When MgSiN2 (Pna21) is measured, the thermal conductivity is 23 W/(m K) (polycrystal, 300 K).
Q: What does Boltzmann equation in r2SCAN+rVV10 give for chalcopyrite MgSiN2 (space group I-42d) (temperature: 300)?
A: The mean lattice thermal conductivity in r2SCAN with dispersion forces at 300 K is 64.8 W/(m K), the lattice thermal conductivity in its worst direction at 300 K by the Boltzmann equation in r2SCAN is 59.71 W/(m K), the ratio of the best direction's lattice thermal conductivity to the worst's at 300 K by the Boltzmann equation in r2SCAN is 1.13, the mean width of the phonons, as a share of their frequency, at 300 K by the Boltzmann equation in r2SCAN is 0.4 % and the share of the lattice thermal conductivity that is tunnelling between modes at 300 K by the Boltzmann equation in r2SCAN is 1 %.

Task: estimate the Boltzmann equation in r2SCAN+rVV10 result for barium bromide (BaBr$_{2}$) (space group P$\bar{6}$, #174) (temperature: 300).
Answer: mean lattice thermal conductivity in r2SCAN with dispersion forces at 300 K 0.48 W/(m K), lattice thermal conductivity in its worst direction at 300 K by the Boltzmann equation in r2SCAN 0.45 W/(m K), ratio of the best direction's lattice thermal conductivity to the worst's at 300 K by the Boltzmann equation in r2SCAN 1.15, mean width of the phonons, as a share of their frequency, at 300 K by the Boltzmann equation in r2SCAN 5.1 % and share of the lattice thermal conductivity that is tunnelling between modes at 300 K by the Boltzmann equation in r2SCAN 49 %

Q: What does Boltzmann equation in r2SCAN+rVV10 give for Na$_{3}$NXe (space group Pm$\bar{3}$m, #221) (temperature: 300)?
A: The mean lattice thermal conductivity in r2SCAN with dispersion forces at 300 K is 1.67 W/(m K), the lattice thermal conductivity in its worst direction at 300 K by the Boltzmann equation in r2SCAN is 1.67 W/(m K), the ratio of the best direction's lattice thermal conductivity to the worst's at 300 K by the Boltzmann equation in r2SCAN is 1.00, the mean width of the phonons, as a share of their frequency, at 300 K by the Boltzmann equation in r2SCAN is 4.5 % and the share of the lattice thermal conductivity that is tunnelling between modes at 300 K by the Boltzmann equation in r2SCAN is 10 %.

Task: estimate the Boltzmann equation in r2SCAN+rVV10 result for intermetallic RbSrBi (space group Pnma, #62).
Answer: mean lattice thermal conductivity in r2SCAN with dispersion forces at 300 K 0.97 W/(m K)